WTi3C4 (R-3m) by r2SCAN → shear modulus 215 GPa, Young's modulus 520 GPa
Hf2ScAuN2 (P63/mmc), (10-10) surface by LDA → surface energy 1.8 J/m2
Ba2GeSe3 (P31) by r2SCAN → theoretical least direct gap 2.15 eV, theoretical band gap with spin-orbit coupling 2.14 eV
Ti2SbTe2 (P63/mmc) by r2SCAN+rVV10 → mean surface energy of the equilibrium shape 0.45 J/m², share of the equilibrium shape on its main form of face 58 %, flatness of the equilibrium shape 3.18, elongation of the equilibrium shape 1, sphericity of the equilibrium shape 0.75, formation energy of a 5 nm particle -0.608 eV per atom
IrNi2Ta (I4/mmm) by r2SCAN → energy of formation -0.4 eV/atom
TiO2 (P-1) by r2SCAN, harmonic → lowest optical phonon at Γ (negative if imaginary) by r2SCAN 38 cm⁻¹, highest phonon at Γ without the LO shift by r2SCAN 838 cm⁻¹, lowest phonon among the waves that double the cell (negative if imaginary) by r2SCAN 20 cm⁻¹, most imaginary phonon (negative, or 0 if there is none) by r2SCAN 0 cm⁻¹, top of the phonon spectrum by r2SCAN 838 cm⁻¹, mean phonon frequency by r2SCAN 392 cm⁻¹; vs measured: TiO2 (rutile, P42/mnm): highest zone-centre phonon = 826 cm⁻¹ (Raman-active B2g mode)
Mo3Ge2Si4 (Immm), (0 1 3) surface by r2SCAN → work function 4.4 eV
Fe8Ga (C2/m), (40-1) surface by r2SCAN → work function 4.2 eV
Pd2Ba3Te (Pmmn) by r2SCAN+rVV10 → surface energy of the lowest termination of the easiest face 0.35 J/m², work function of the lowest termination of the easiest face 3.58 eV
Zr4O6(OH)4·H2O (C2/c) by DD-r2SCANH with spin-orbit coupling → theoretical band gap 6.8 eV
Be4Zn2CdMgTe8 (P-4), carriers: holes by HSE06 with spin-orbit coupling where it matters, averaged at 300 K, over all directions → mean hole mass in HSE06 0.49 mₑ
Al4GaAs3P2 (P21) by HSE06 → volume 22 Å³/atom
Ni3Gd (R-3m) by r2SCAN → net moment 1.6 μB/atom; vs measured: saturation moment per atom = 1.637 μB
Co2MoHfSi2 (Pmn21) by r2SCAN+rVV10 → shear modulus 134 GPa, Young's modulus 336 GPa
AgPd14CsBS2 (P1) by r2SCAN → theoretical band gap 0.0 eV
Fe7CrMo12O48 (R3), (10-14) surface by r2SCAN+U → adsorption energy of H2O on a metal or metalloid ion -1.49 eV, adsorption energy of NH3 on a metal or metalloid ion -1.87 eV, adsorption energy of H2O on a metal or metalloid ion less that of NH3 0.38 eV
Ga4Au3Cs (P4/mmm), (0 0 1) surface, a different cut by r2SCAN+rVV10 → surface energy 0.6 J/m2
Ti4La2BaK2O13 (I4/mmm), (0 0 1) surface by r2SCAN → ionization energy 4.3 eV
BiAs3O6 (P-1) by HSE06 → net moment 0.0 μB/atom
Hf2Zr2C3Bi2 (P-3m1) by r2SCAN → net moment 0.0 μB/atom
Ag24PoS7Br8 (P-1) by r2SCANh → theoretical least direct gap 1.05 eV, density 6.53 g/cm³, energy above competing phases 40 meV/atom
Hf9N8Te8 (R-3m) by r2SCAN → density 9.16 g/cm³, energy above competing phases 63 meV/atom, cohesive energy 5.92 eV/atom, states at Fermi level 0.19 per eV per atom
Pt11Ge6 (Amm2), (1 0 1) surface by PBEsol → surface energy 1.3 J/m2
CoO2 (P-31m) by r2SCAN+U+rVV10 → volume 17 Å³/atom; vs measured: CoO2 (Cm): volume = 10.12 Å³/atom (diffraction)